Simulation summary

LiSn4Se5 (I4/m) by r2SCAN+rVV10 -> volume per atom 25.0 Å³/atom
CaFe₂Si₂ (I4/mmm) by r²SCAN -> volume per atom 15.8 Å³/atom
Mg₄MnS₅ (I4̄) by r2SCAN+rVV10 -> volume per atom 22.3 Å³/atom
Sc₂InO (P6₃/mmc) by r²SCAN -> volume per atom 16.8 Å³/atom
Ag₂CdSiTeSe₃ (Cm) by r2SCANh -> volume per atom 27.0 Å³/atom
LaMn2Si2 (I4/mmm) by r²SCAN -> volume per atom 18.5 Å³/atom [measured: volume = 18.03 Å³/atom (diffraction)]
Ca₆PbO₈ (Fm3̄m) by r²SCAN -> volume per atom 14.7 Å³/atom
Zr₃FeN (Cmcm) by r²SCAN -> volume per atom 16.4 Å³/atom
Mg2VBr6 (C2/m) by r2SCAN+U+rVV10 -> volume per atom 26.3 Å³/atom
Ba₂In₂Bi₃ (C2/m) by r²SCAN -> volume per atom 38.3 Å³/atom
CdGaBO₄ (I4̄) by r²SCAN -> volume per atom 11.7 Å³/atom
CsEr₂Cu₃Se₅ (Cmcm) by HSEsol -> volume per atom 22.7 Å³/atom [measured: volume = 23.57 Å³/atom (diffraction)]
Th₃OsPt₂ (Pnma) by r²SCAN -> volume per atom 25.4 Å³/atom
YAs₃S₆ (R3̄) by r2SCAN+rVV10 -> volume per atom 26.0 Å³/atom
ZrNbRh₆ (P6₃/mmc) by r²SCAN -> volume per atom 14.8 Å³/atom
Li₄BiFeTe₂O₁₂ (P1) by r²SCAN -> volume per atom 10.4 Å³/atom